Crystal & Symmetry & Functional & V/N [A^3/atom] & experiment \\
\hline
zinc-blende InAs & - & PET-OMATPES (a learned potential that was trained on r2SCAN), at its own relaxed structure and not DFT's & 29 & volume = 27.79 Å³/atom (diffraction) \\
layered perovskite RuSr₂O₄ & I4/mmm & RPBE & 14 & volume = 13.60 Å³/atom (diffraction) \\
In₂Na₂GeS₆ & Cc & rev-vdW-DF2 & 25 & volume = 25.07 Å³/atom (293 K, diffraction) \\
B2 ScRu & Pm-3m & SCAN & 16 & volume = 16.43 Å³/atom (diffraction) \\
RuIn3 & P42/mnm & r2SCAN+D4 & 22 & - \\
pyrite-type SiP₂ & Pa3̄ & AM05 & 15 & volume = 15.28 Å³/atom (diffraction) \\
Bi₅Ti₃Cs & P6/mmm & vdW-DF2 & 34 & - \\
AlB2-type TaB₂ & P6/mmm & HSE06+D3 & 9 & volume = 8.81 Å³/atom (diffraction) \\
orthorhombic ZrCaO₃ & - & BEEF-vdW & 13 & volume = 12.87 Å³/atom (diffraction) \\
Al2Mo3O12 & P21/c & r2SCAN+D4 & 15 & - \\
barite (BaSO₄) & - & RPBE & 16 & volume = 14.44 Å³/atom (diffraction) \\
cubic Rb₂TeBr₆ & - & r²SCAN & 36 & - \\
paraelectric SbSI & - & AM05 & 32 & volume = 29.49 Å³/atom (diffraction) \\
In₂BP₃O₁₂ & P6₃/m & vdW-DF3-opt2 & 13 & volume = 12.42 Å³/atom (293 K, diffraction) \\
AuCu3-type In₃Tm & - & AM05 & 23 & volume = 23.53 Å³/atom (diffraction) \\
YbB₆ & Pm3̄m & LDA & 10 & - \\